Calculated properties

CoPd3 [P4/mmm] (+2% biaxial strain in the (001) plane) was studied in HSE06 (remark: without LO-TO splitting), where its highest optical phonon frequency at Γ equals 252 cm-1. Within LDA, rhombohedral ScYO2 (scandium yttrium oxide) [R-3m] is found to have an E_f of -3.2 eV/atom. Within MACE-MPA-0 (machine-learned potential), SrCu2SiSe4 [I-42m] is found to have a B0 of 45 GPa. Within MACE-MPA-0 (machine-learned potential), rhombohedral Cs2B2ZrO6 [R-3m] is found to have an E_f of -2.7 eV/atom. cubic HfS2 (hafnium disulphide) [Fd-3m] was studied in mBJ, where its theoretical bandgap equals 1.5 eV. As measured, HfS2 (1T, CdI2-type, P-3m1) has a band gap of 1.99 eV (300 K, optical absorption). trigonal Ir4S3OCl4 [P3m1] was studied in HSE06+D3, where its ω_max(Γ) of the simulation cell equals 537.1 cm-1. MgSiO3 [R32] (at 6 GPa) was studied in PBEsol, where its wavenumber of the lowest-lying optical phonon at the Brillouin zone centre (negative if imaginary) equals 231.4 cm-1, its directionally averaged lattice thermal conductivity κL at 300 K equals 21.35 W m⁻¹ K⁻¹, its basal-plane (⊥ c) lattice thermal conductivity at T = 300 K equals 19.14 W m⁻¹ K⁻¹, its c-axis κ_lat at 300 K equals 25.78 W m⁻¹ K⁻¹ and its average lattice thermal conductivity of the isotopically pure crystal at 300 K equals 21.63 W m⁻¹ K⁻¹. Measurements on MgSiO3 (enstatite, Pbca) at ambient pressure find a thermal conductivity of 4.34 W/(m K) (293 K), a thermal conductivity of 4.47 W/(m K) (293 K) and a thermal conductivity of 4.5 W/(m K) (298 K, average of literature measurements, mostly 20-35 C). Within r2SCAN, orthorhombic K2NaI2Br [Immm] is found to have an E_f of -1.8 eV/atom. orthorhombic Ca2Zn4B4ON [Cmmm] was studied in LDA, where its mean density of states in a window of roughly ±0.4 eV centred on EF equals 0.235 states/eV per atom. rhombohedral intermetallic Nb2W3Al [R-3m] (in the unit cell of Nb2V3Al) was studied in PBEsol (remark: doubtful), where its direction-averaged Drude plasma frequency equals 4.947 eV and its ħω_p,c equals 4.577 eV. monoclinic B4NP2As [Cm] was studied in r2SCAN (remark: without LO-TO splitting), where its highest optical phonon frequency at Γ equals 901 cm-1. trigonal GaSbNP [P3m1] (in the unit cell of GaAlNP) was studied in r2SCAN, where its wavenumber of the lowest-lying optical phonon at the Brillouin zone centre (negative if imaginary) equals 15.66 cm-1. Within PBEsol, monoclinic Cs2TlGaSe6 (cesium thallium gallium selenide) [Cm] is found to have a B0 of 16 GPa. rhombohedral VTiCN [R3m] (under an applied pressure of 7.5 GPa) was studied in r2SCAN, where its mean density of states in a window of roughly ±0.2 eV centred on EF equals 0.397 states/eV per atom and its average vF equals 4.500 10⁵ m/s. tetragonal intermetallic AlNiPt2 [P4/mmm] was studied in HSEsol (remark: doubtful: the cell and its end members may not have kept one structure), where its ΔE_mix vs. P4/mmm NiPt and P4/mmm AlPt equals -152.9 meV per atom. Within LDA, Cd5SSeTe3 [R3m] is found to have a cell volume per atom of 30 Å^3/atom. Within WC, cubic intermetallic TiTa2Mo [Fm-3m] is found to have a cell volume per atom of 17 Å^3/atom. cubic intermetallic ZrIrAgAl [F-43m] was studied in r2SCAN, where its mean density of states in a window of roughly ±0.2 eV centred on EF equals 0.673 states/eV per atom and its average vF equals 3.769 10⁵ m/s. Within MS-PBEl, trigonal CsKAg2Te2 (cesium potassium silver telluride) [P-3m1] is found to have a mh* (harmonic average over directions) of 0.142 m_0. Within PET-MAD-S 1.6 (machine-learned potential), Ag2CdSnSe2Te2 [Fmm2] is found to have a wavenumber of the lowest-lying optical phonon at the Brillouin zone centre (negative if imaginary) of 27.53 cm-1, a directionally averaged lattice thermal conductivity κL at 300 K of 0.991 W m⁻¹ K⁻¹ and an average lattice thermal conductivity of the isotopically pure crystal at 300 K of 0.995 W m⁻¹ K⁻¹. Within TM, orthorhombic CaGaAlSe4 (calcium gallium aluminum selenide) [Cmcm] is found to have a theoretical bandgap of 1.2 eV. TaPd2 [I4/mmm] was studied in r2SCAN, where its cell volume per atom equals 16 Å^3/atom. Experiment gives TaPd2 (Immm) a volume of 15.36 Å³/atom (diffraction). tetragonal AgIn3Sb2Te2 [P-4m2] (+3% biaxial strain parallel to (001), zero out-of-plane strain) was studied in HISS+SOC, where its theoretical lowest direct bandgap equals 0.309 eV, its total energy per atom referenced to zero strain equals 18.13 meV per atom and its mean biaxial stress (tension positive) equals 2.689 GPa. orthorhombic In2Al3As3P2 [Imm2] (under an applied pressure of 6 GPa) was studied in PBEsol (remark: doubtful), where its static k value equals 12.